How well do first-principles methods describe Li2BaMg2Si2 (R-3m)?

### Lattice constant c
| source | value | notes |
|---|---|---|
| DFT (PBEsol) | 25.87 Å | calculated |
| DFT (r2SCAN) | 26.18 Å | calculated |
| lab | 26.052 Å | 293 K, diffraction |

### Lattice constant a
| source | value | notes |
|---|---|---|
| DFT (PBEsol) | 4.532 Å | calculated |
| DFT (r2SCAN) | 4.568 Å | calculated |
| lab | 4.578 Å | 293 K, diffraction |

### Volume
| source | value | notes |
|---|---|---|
| DFT (PBE) | 22.52 Å³/atom | calculated |
| rev-vdW-DF2 | 22.21 Å³/atom | calculated |
| DFT (LDA) | 21.27 Å³/atom | calculated |
| r2SCAN+rVV10 | 22.33 Å³/atom | calculated |
| SevenNet-0 (machine-learned potential) | 22.54 Å³/atom | calculated |
| PET-OMAD-S (machine-learned potential) | 21.93 Å³/atom | calculated |
| DFT (PBEsol) | 21.91 Å³/atom | calculated |
| DFT (r2SCAN) | 22.52 Å³/atom | calculated |
| SOGGA | 21.73 Å³/atom | calculated |
| hybrid DFT (HSE06) | 22.37 Å³/atom | calculated |
| lab | 22.52 Å³/atom | 293 K, diffraction |